Calculated properties

We ran GGA-PBEsol on ordered Mg₀.₅Zn₀.₅O [P3m1] and found that its unit-cell parameter a is 3.267 Å, its c-axis length is 5.129 Å, its density is 4.261 g/cm³, its mean nearest-neighbor separation is 1.973 Å and its shortest interatomic distance d_min is 1.965 Å. We ran rVV10 on Mo2 Nb1 S8 V1 [P6̄m2] and found that its DOS within ~0.4 eV of E_F is 0.321 states/eV per atom, its spin polarisation near the Fermi level is -16.51 % and its maximum site-projected spin moment is 0.732 μB. When a neutral Si vacancy (site 4 of 7) in SnSi7C8 [Pm] (32-atom cell, from the pure elements) is calculated with PBE+D3(BJ) (remark: doubtful: it includes the strain energy of another functional's geometry), the ΔE_f is 7.0 eV. When HfZr2Si3N8 [Pm] is calculated with r²SCAN+D3(BJ) (remark: doubtful), the reciprocal of the direction-averaged inverse hole effective mass is 1.739 mₑ. When HT-clinoenstatite magnesium metasilicate(001) surface (7.4 Å thick) is calculated with GGA-PBE, the valence band maximum below the vacuum level is 5.9 eV. When C1 N15 Si12 [P3] is calculated with PBEsol0 (remark: doubtful), the theoretical largest gap near E_F is 3.328 eV. We ran RPBE on a neutral Si vacancy in Ge4Si [Imma] (30-atom cell, Si-rich) (remark: doubtful: it includes the strain energy of another functional's geometry) and found that its ΔE_f is 2.2 eV. We ran HSE06@PBE on Cd3 Se1 Te2(010) surface [Imm2] (13.8 Å thick) and found that its theoretical band gap is 1.7 eV. When the (101) surface of C16 Zr2Ni [I4/mcm] (6.0 Å film) is calculated with r²SCAN, the surface energy per unit area is 1.8 J/m2. We ran GGA-PBE on In1 Mg2 Zn1 [Imm2] and found that its DOS within ~0.4 eV of E_F is 0.367 states/eV per atom and its energy relative to the composition-weighted average of MgIn and MgZn in their P6̄m2 forms is 8.567 meV per atom. When a neutral vanadium antisite on the Zn site in ZnV₂O₆ (zinc metavanadate) [C2] (calculated in a cell of 36 atoms) is calculated with GGA-PBEsol (remark: doubtful), the maximum site-projected spin moment is 1.494 μB. We ran r²SCAN+D3(BJ) on the (111) surface of Cu [Fm-3m] (4.2 Å film) (remark: doubtful: it includes the strain energy of another functional's geometry) and found that its surface energy per unit area is 1.9 J/m2. Measurements on Cu (Fm-3m) find a mean surface energy of 1.67 J/m² (solid-vapour, used for boundary data at 1065 C). We ran PET-OMat-S (machine-learned potential) on H1 La1 S1(100) surface [P4/nmm] (16.3 Å thick) and found that its surface energy per unit area is 0.9 J/m2. When the neutral Sc_La defect in Al1 La2 O6 Sc1 [R3̄] (30-site supercell, all Δμ = 0 relative to the elemental phases) is calculated with GGA-PBE, the ΔE_f is 1.0 eV. We ran GGA-PBEsol on Pt2 Si3 [P6₃/mmc] and found that its formation energy per atom is -0.6 eV per atom. We ran r²SCAN+D3(BJ) on Se1 Ta2 [P4/nmm] and found that its unit-cell parameter a is 3.367 Å and its c-axis length is 9.910 Å. Measurements on Se1 Ta2 (P4/nmm) find a = 3.375, c = 9.832 Å.